First-principles data

NbPt3S4Se4 in P2/m
functional: rev-vdW-DF2
remark: doubtful: it includes the strain energy of another functional's geometry
formation energy from the elements: -0.5 eV/atom

MgZnGe₂O₆ in R3, #146, +4.5% biaxial strain in the (0001) plane, other dimensions held
functional: DFT (PBEsol)
mean NN distance: 1.963 angstrom
minimum first-shell coordination distance d_min of Zn: 2.029 angstrom
first-shell Zn bond distance (max.): 2.029 angstrom

ZnS (zinc sulfide) in P6₃mc, #186, +1% biaxial strain in the (0001) plane
functional: DFT (PBEsol)
volume per atom: 19 Å³ per atom
experiment: unstrained ZnS (4-layer polytype, P63mc): volume 19.81 Å³/atom (diffraction)

Pb₂BiTaO₆ (lead bismuth tantalum oxide) in Pmm2, #25
functional: r²SCAN+rVV10
m_e*: 0.54 mₑ

TiSe2, sheet, -1.2% biaxial strain in its plane
functional: DFT (PBE)
WF: 5.3 eV

Ca-Mg-Pd-Hg compound Ca₂MgPdHg in Imm2, #44
functional: DFT (PBEsol)
density of states within about 0.2 eV of the Fermi energy: 0.568 states/eV per atom

SnSi₄C₅ in P3m1, #156, -0.8% biaxial strain in the (0001) plane
functional: PET-OMAD-S (machine-learned potential)
min. optical phonon freq. at Γ (imag. as negative): 94.51 1/cm

ZnSiAsSb in R3m, +0.5% biaxial strain in the (0001) plane
functional: DFT (PBE)
calculated E_g: 0.0 eV

Sr₃MgO₄ (strontium magnesium oxide) in P4/mmm, #123
functional: DFT (r2SCAN)
volume per atom: 16 Å³ per atom

Ta-W-Ru compound TaW₄Ru₃ in P4/mmm, #123
functional: DFT (PBEsol)
formation energy from the elements: 0.1 eV/atom

Ba-Ca compound Ba₃Ca in Fm3̄m, #225
functional: DFT (PBEsol)
volume per atom: 50 Å³ per atom

cubic GeSe
functional: r²SCAN+rVV10
remark: doubtful: it includes the strain energy of another functional's geometry
formation energy from the elements: -0.1 eV/atom
experiment: GeSe (Pnma): formation enthalpy -50.3 kJ/mol, or -0.26066 eV/atom (298.15 K)